Calculated properties

In the lab, SrZrO3 (Pnma) shows a volume of 13.79 Å³/atom (diffraction).
Q: What does GGA-PBEsol give for cubic strontium zirconium oxide in Pm-3m?
A: The average volume per atom is 14 Å3/atom.

Experiment gives BP (F-43m) a volume of 11.77 Å³/atom (diffraction).
Task: estimate the WC result for zinc-blende boron monophosphide in F-43m.
Answer: average volume per atom 12 Å3/atom

In the lab, KHF2 (I4/mcm) shows a volume of 13.68 Å³/atom (diffraction).
Task: estimate the LDA result for α-potassium hydrogen fluoride in I4/mcm.
Answer: average volume per atom 12 Å3/atom

Q: What does GGA-PBE give for GeN8Si2SnZn4 in P1?
A: The average volume per atom is 12 Å3/atom.

Task: estimate the PET-OMat-S (machine-learned potential) result for GaIn2N4Sc in Cmmm.
Answer: average volume per atom 12 Å3/atom

Task: estimate the PET-OMat-S+D3(BJ) (machine-learned potential) result for SbBiSeTe2 in R3m.
Answer: average volume per atom 31 Å3/atom

As measured, CdSm (Pm-3m) has a volume of 27.44 Å³/atom (diffraction).
Task: estimate the PET-OMat-S (machine-learned potential) result for CsCl-type CdSm.
Answer: average volume per atom 28 Å3/atom

Q: What does GGA-PBEsol give for Al5Cu in Cmmm?
A: The average volume per atom is 15 Å3/atom.

Q: What does MACE-MPA-0 (machine-learned potential) give for AuCs2CuO2 in C2/m?
A: The average volume per atom is 29 Å3/atom.

Q: What does r²SCAN give for Ta3W5 in Pmmm?
A: The average volume per atom is 17 Å3/atom.

Experimentally, Ag3In (Pm-3m) has a volume of 17.79 Å³/atom (diffraction).
Q: What does PET-OMAD-S (machine-learned potential) give for α′-Ag3In in Pm-3m?
A: The average volume per atom is 18 Å3/atom.

In experiments on NaCrS2 (R-3m), the volume is 17.77 Å³/atom (300 K, diffraction).
Task: estimate the GGA-PBEsol result for NaCrS2 (sodium thiochromite) in P-3m1.
Answer: average volume per atom 17 Å3/atom